Computed values

* SnCdSCl₂ in Cmcm, no. 63: r²SCAN mass density 4.31 g/cm³, E_hull (compound itself excluded from the hull) -9 meV atom⁻¹, cohesive energy (E_coh) 3.01 eV/atom [observed: SnCdSCl2 (orthorhombic): density = 4.491 g/cm³ (calculated from X-ray cell)]
* CoScP in Pnma, no. 62, spin polarisation off: r²SCAN computed E_g 0.00 eV
* ScHoB₄ in P6/mmm, no. 191: r²SCAN mean atomic volume 10.9 Å³ per atom
* WTiNa₂O₆ in R3, no. 146: HSE06 enthalpy of formation -2.47 eV/atom
* TcZr in Pm3̄m, no. 221: r²SCAN mass density 8.92 g/cm³, E_hull (compound itself excluded from the hull) -50 meV atom⁻¹, cohesive energy (E_coh) 6.37 eV/atom, N(E_F) 0.90 per eV per atom
* Na2CrH2F8 in C2/m: r2SCAN+U computed E_g 1.39 eV
* D022 titanium trialuminide: a learned potential, quasi-harmonic to first order, on a structure that the potential relaxed and DFT didn't α_c (300 K, MLIP) 12.6 ×10⁻⁶ K⁻¹ [observed: linear thermal expansion coefficient = 14 10⁻⁶/K]
* rhombohedral Sb2Te3 in R-3m, temperature: 600: scattering in proportion to the density of states in r2SCAN with spin-orbit coupling undoped Seebeck coefficient at 600 K (scattering rate proportional to the DOS) -15 uV/K
* defect chalcopyrite zinc aluminum telluride: r2SCAN+rVV10 mass density 4.91 g/cm³, E_hull (compound itself excluded from the hull) -24 meV atom⁻¹, cohesive energy (E_coh) 3.29 eV/atom [observed: density = 4.95 g/cm³ (defect chalcopyrite (uncertain))]
* VZnAgO₄ in I4̄, no. 82: r2SCAN, static, by perturbation theory static Kurtz–Perry effective NLO coefficient d_KP 7.16 pm/V, max. static d_eff (all polarizations parallel) 9.78 pm/V
* SnPtLi₂ in F4̄3m, no. 216, wavelength: 633, thickness: 10: PBE average 700–1350 nm optical absorption per particle volume for a small spherical nanoparticle in water 2.2 μm² per μm³, mean imaginary relative permittivity ε″ due to interband transitions in the 800–2500 nm range 16.8
* GaPd₂Mg in Fm3̄m, no. 225: r2SCAN, for the best-conducting or the mean polarisation energy ħω_pl of the lowest plasma resonance (highest-conductivity or mean polarisation) 13.03 eV
* WHfNa₂O₆ in R3̄, no. 148: HSE06 enthalpy of formation -2.56 eV/atom
* Th₅SiSb₃ in P6₃/mcm, no. 193: r2SCAN+rVV10 net magnetization 0.00 μB/atom
* MgBi₂AgO₆ in R3, no. 146: r²SCAN (remark: the magnetic order is undecided) largest local moment 0.13 μB, saturation magnetic polarisation J_s 0.07 T, magnitude of the spin polarisation P at the Fermi energy 72 %, E(lowest non-FM order) − E(FM) 4 meV per magnetic atom
* KCsO in C2/m, no. 12: HSE06 with spin-orbit coupling computed E_g 2.03 eV
* NbRbB₂O₆ in Pmn2₁, no. 31: r²SCAN enthalpy of formation -2.71 eV/atom
* Al₂HgO₄ in Fd3̄m, no. 227: r²SCAN net magnetization 0.00 μB/atom
* Rh₃Tc₂Li in P6̄m2, no. 187: PBEsol with the coupling to phonons electronic specific heat coefficient γ 25.50 mJ/(mol K²)
* InRh₂La₂ in P4/mbm, no. 127: r²SCAN mean atomic volume 23.4 Å³ per atom
* Zr₂HfCl₆ in Cm, no. 8: HSE06 with spin-orbit coupling computed E_g 1.36 eV
* NbAuHg₂F₆ in P3̄1m, no. 162: vdW-DF3-opt2 enthalpy of formation -2.16 eV/atom
* Cs2AgPdI5 in P4/mmm: r2SCAN+rVV10 enthalpy of formation -0.93 eV/atom
* La₄Si₃ in C2/c, no. 15: r²SCAN computed E_g 0.00 eV
* UN in R-3m: r²SCAN largest local moment 1.55 μB, saturation magnetic polarisation J_s 0.00 T, magnitude of the spin polarisation P at the Fermi energy 0.0 %, E(lowest non-FM order) − E(FM) -16 meV per magnetic atom [observed: UN (NaCl type): ordered moment = 0.75 μB (for U)]
* C15 Pt₂La in Fd3̄m, no. 227: isotropic Eliashberg theory in PBEsol, with spin-orbit coupling T_c (iso. Eliashberg, w/ SOC) 0.0 K
* AlSrSiH in P3m1, no. 156: DD-RSH-CAM with spin-orbit coupling computed E_g 1.13 eV [observed: band gap = 0.63 eV (powder, optical absorption)]
* RuLaSi₂ in Cmcm, no. 63: r²SCAN net magnetization 0.00 μB/atom
* Na₃SbAs₂F₁₈ in R3̄, no. 148: r²SCAN static dielectric constant 3.9
* SiTe in Cmc21: HSE06 computed E_g 0.99 eV [observed: SiTe (amorphous): optical gap = 1.24 eV (mobility edge to mobility edge transition, pump-probe reflectivity)]
* CH₂N₂ in Fdd2, no. 43: PBEsol, harmonic lowest Γ-point optical phonon frequency (PBEsol, negative if imaginary) 357 1/cm, GGA-PBEsol frequency of the top Gamma-point phonon excluding the LO shift 3226 1/cm, PBEsol-calculated frequency of the lowest-lying cell-doubling phonon (negative for an unstable mode) 197 1/cm, PBEsol frequency of the most unstable phonon mode (negative, or 0 if no mode is unstable) 0 1/cm, maximum phonon frequency (PBEsol) 3273 1/cm, centroid of the PBEsol phonon density of states 1164 1/cm
* Na₂H₂O in R3m, no. 160: r²SCAN (remark: without LO-TO splitting) highest Γ-point phonon frequency 3730 1/cm